Experimentally, Pt2Si (I4/mmm) has a volume of 15.49 Å³/atom (diffraction). We ran r2SCAN on α-Pt2Si and found that its cell volume per atom is 15.5 Å^3/atom.

We ran r2SCAN on O1 Sn1 Zr3 [#63] and found that its formation energy is -1.42 eV per atom.

When Al2Ge2O7 [C2/c] is calculated with r2SCAN, the high-frequency dielectric constant ε∞ is 2.96, the frequency of the softest optical mode at the Brillouin-zone center is 105 cm⁻¹, the highest phonon frequency at Γ with the non-analytical term correction is 1037 cm⁻¹ and the average frequency of the IR-active modes is 314 cm⁻¹.

We ran PBEsol on In2 La4 O1 [#139] (wavelength: 633, thickness: 10) and found that its CIE b* is 5, its C* is 5, its solar-weighted absorptance of a planar surface is 44 %, its visible light transmittance of a film 10 nm thick is 33 %, its width of the hyperbolic energy window is 0.00 eV and its polarization-dependent reflectance difference (633 nm) is 10 points.

When Fe1 Hf4 N2 [#63] is calculated with r2SCAN, the second-highest principal plasma energy divided by the highest is 0.68, the solar-weighted absorptance of a planar surface is 50 %, the visible light transmittance of a film 10 nm thick is 31 %, the plasmonic figure of merit −ε′/ε″ at 633 nm is 0.00, the reflectivity R(λ = 633 nm) is 47 % and the polarization-dependent reflectance difference (633 nm) is 5 points.

We ran HSE06 on Li7 Nb1 O6 [#1] (remark: without LO-TO splitting) and found that its ω_max(Γ) is 753 cm⁻¹.

We ran r2SCAN on alpha-Zn2V2O7 and found that its Fröhlich polaron coupling constant αh of valence-band holes is 3.33, its large hole polaron binding energy is 238.7 meV, its mean LO-phonon energy ELO is 69 meV, its high-frequency relative permittivity used in polaron modelling is 4.15 and its static dielectric constant ε0 in the Fröhlich polaron model is 9.5.

We ran HSE06 on Al2 Ca1 O4 [#4] and found that its calculated smallest direct band-gap energy Eg,dir is 6.12 eV.

We ran r²SCAN+rVV10 on Hf1 Mg1 N2 [#166] and found that its calculated bandgap is 1.54 eV.

When InSbS3 [Pnma] is calculated with r²SCAN+rVV10, the modulus of elasticity in shear is 19 GPa and the modulus of elasticity is 49 GPa.

When Ca3PN [Pm-3m] is calculated with r2SCAN, the theoretical density is 2.64 g/cm³, the energy above the convex hull of competing phases is 28 meV/atom and the cohesive energy per atom is 4.10 eV per atom.

We ran Eliashberg theory (on r²SCAN's linear response, with PBEsol's spin-orbit correction) on Bi2 Cu1 Zr6 [#189] and found that its Sommerfeld coefficient γ (r2SCAN, SOC-corrected where applicable) is 22.03 mJ/(mol K²), its superconducting transition temperature from anisotropic Eliashberg theory in r2SCAN, including any correction for spin-orbit coupling is 0.1 K, its λe-ph is 0.36, its isotropic Migdal–Eliashberg critical temperature is 0.0 K, its r2SCAN λ⟨ω²⟩ with spin-orbit correction where applied is 108 meV² and its logarithmic average phonon frequency ω_log in r2SCAN, including any spin-orbit correction is 15.0 meV.

When an As3 Cu1 Sn2(13-1) slab [#9] is calculated with r2SCAN, the E_surf is 0.63 J m-2.

When a (101) slab of wulfenite (PbMoO4) is calculated with r2SCAN, the E_surf is 0.32 J m-2.

We ran r2SCAN on KInTe2 [I4/mcm] and found that its modulus of elasticity in shear is 12 GPa and its modulus of elasticity is 29 GPa.

When Li1 O4 Sc3 [#139] (spin-orbit: if heavy) is calculated with r2SCAN, the ρ(300 K) for 8 nm × 8 nm wire (r2SCAN, SOC-corrected where applicable) is 24.6 μΩ·cm.